Calculated properties

Task: estimate the PBE+D3(BJ) result for HgPCl (R3m).
Answer: ρ 5.414 g/cm³, average nearest-neighbour interatomic distance 2.270 angstrom, length of lattice vector a 4.402 angstrom, lattice parameter c 14.64 angstrom and average distance from the Cl site to the atoms in its nearest-neighbour shell 2.127 angstrom

Task: estimate the DFT-LDA result for cubic Ru3Rh (Pm-3m, no. 221).
Answer: formation energy 0.08 eV per atom

Q: What does r2SCAN meta-GGA give for Ca4GeN4 (P21/c) (+3% biaxial strain in the (010) plane)?
A: The first-shell N bond distance (max.) is 1.959 angstrom and the lattice strain Δd/d0 of the (010) planes is -1.430 %.

Q: What does DFT (PBE) give for Ag3Zn3Sn2 (Pmm2) (+1.12% shear strain between [010] and [001])?
A: The average nearest-neighbour interatomic distance is 2.832 angstrom, the min. Ag–1NN distance is 2.744 angstrom and the first-shell Ag bond distance (max.) is 3.346 angstrom.

Q: What does DFT (PBEsol) give for trigonal Ag6TeSe5 (P3m1, no. 156) (+1.5% uniaxial strain along [0001], other dimensions held)?
A: The mean density of states in a window of roughly ±0.4 eV centred on EF is 0.337 states/eV per atom, the strain energy per atom is 1.455 meV per atom and the stress along the uniaxial loading direction (positive for tension) is 1.322 GPa.

Q: What does WC give for Pd?
A: The V/N is 14.6 Å³ per atom.
Experimentally, it has a volume of 14.71 Å³/atom (diffraction).

Task: estimate the PET-OMAD-S (machine-learned potential) result for tetragonal Sn3C2Ge (I-4m2, no. 119).
Answer: arithmetic mean of the Voigt and Reuss shear moduli 46.04 GPa, polycrystalline Young's modulus (Hill) 118.5 GPa, c11 145.3 GPa, c12 61.16 GPa, c13 70.54 GPa and c33 137.8 GPa

Q: What does DFT (PBE) give for hcp Mg (P63/mmc, no. 194) (+2.25% uniaxial strain along [11-20])?
A: The theoretical band-gap energy is 0.00 eV.
Measurements on unstrained Mg (P63/mmc) find a band gap of 0 eV (a metal, no gap).

Q: What does r2SCAN meta-GGA give for monoclinic LiBiZrTiO6 (Cm, no. 8)?
A: The hole conductivity effective mass (directional harmonic mean) is 1.839 mₑ.

Q: What does DFT-LDA give for LaCrGe3 (P63/mmc) (-3% biaxial strain in the (10-10) plane)?
A: The theoretical band-gap energy is 0.00 eV.
Experimentally, unstrained LaCrGe3 (hexagonal, P63/mmc) has a band gap of 0 eV (metallic, no gap).

Task: estimate the BLYP result for cubic PbSrRu2O6 (Fm-3m, no. 225) (on the lattice of BaSrRu2O6).
Answer: theoretical band-gap energy 0.00 eV

Task: estimate the r2SCAN meta-GGA result for hexagonal Zr5AuSn3 (P63/mcm, no. 193).
Answer: V/N 21.8 Å³ per atom

Task: estimate the DFT (PBEsol) result for monoclinic Nb5Ti3N8 (P2/m, no. 10) (-2% uniaxial strain along [010]) (remark: doubtful: the average over energy may be far from the value at the Fermi level itself, and can even change the other way).
Answer: mean density of states in a window of roughly ±0.4 eV centred on EF 0.444 states/eV per atom

Task: estimate the DFT (PBE) result for orthorhombic MnNiZn2Te4 (Pmm2, no. 25) (-2% biaxial strain in the (001) plane) (remark: doubtful).
Answer: length of lattice vector a 4.231 angstrom, b lattice parameter 8.414 angstrom, lattice parameter c 6.280 angstrom, ρ 5.606 g/cm³, average nearest-neighbour interatomic distance 2.592 angstrom and min. Zn–1NN distance 2.650 angstrom

Task: estimate the HSE06 hybrid DFT result for monoclinic HfZrNb2O8 (Cm, no. 8).
Answer: theoretical band-gap energy 0.00 eV

Task: estimate the vdW-DF-cx result for tetragonal Ba2S3 (I41md, no. 109) (+3% uniaxial strain along [001]).
Answer: hole conductivity effective mass (directional harmonic mean) 1.339 mₑ, strain energy per atom 4.511 meV per atom and stress along the uniaxial loading direction (positive for tension) 1.677 GPa

Task: estimate the r2SCAN meta-GGA result for tetragonal GeO2.
Answer: c33 578.0 GPa, c44 159.1 GPa, Poisson's ratio νH in the Hill approximation 0.252, aggregate compressional wave velocity VP 8.596 km s⁻¹, S-wave velocity of the polycrystalline material 4.952 km s⁻¹ and ΘD (elastic) 777.1 K
As measured, it has a C33 of 599.4 GPa (single crystal, ultrasonics), a C44 of 161.5 GPa (rutile structure, 298 K), a Poisson's ratio of 0.26 (tetragonal), a longitudinal speed of sound of 8.56 km/s (rutile, 298 K), a transverse speed of sound of 4.9 km/s (rutile, 298 K) and a Debye temperature of 870 K (tetragonal).

Q: What does PW91 give for rocksalt TaC?
A: The mean density of states in a window of roughly ±0.2 eV centred on EF is 0.323 states/eV per atom and the average electron speed at the Fermi level is 9.412 10⁵ m/s.

Q: What does PET-OMAD-S (machine-learned potential) give for B5N2P3 (Imm2)?
A: The arithmetic mean of the Voigt and Reuss shear moduli is 184.6 GPa and the polycrystalline Young's modulus (Hill) is 429.0 GPa.

Task: estimate the DFT (PBE) result for monoclinic TaNbO5 (P21/m, no. 11) (-2.4% uniaxial strain along [010]).
Answer: length of lattice vector a 3.903 angstrom, b lattice parameter 7.577 angstrom, lattice parameter c 6.788 angstrom, ρ 6.040 g/cm³, average nearest-neighbour interatomic distance 1.910 angstrom and min. O–1NN distance 1.892 angstrom

Task: estimate the PET-OMat-S (machine-learned potential) result for orthorhombic Zr2CoAg (Amm2, no. 38) (-1% biaxial strain in the (010) plane).
Answer: V/N 18.5 Å³ per atom

Q: What does DFT (PBE) give for tetragonal Co2GaSn (P4/mmm, no. 123) (at 3 GPa) (remark: doubtful: the average over energy may be far from the value at the Fermi level itself, and can even change the other way)?
A: The mean density of states in a window of roughly ±0.2 eV centred on EF is 0.431 states/eV per atom and the electron spin polarization in an energy window around EF is 21.50 %.

Q: What does rigid-ion Morse (force field) give for ZrTi3O8 (Cmmm) (-1.6% biaxial strain in the (010) plane)?
A: The V/N is 10.8 Å³ per atom.

Q: What does DFT (PBE) give for MgFeO3 (R-3) (+1.5% biaxial strain in the (0001) plane)?
A: The total magnetic moment per atom is 0.40 μB/atom.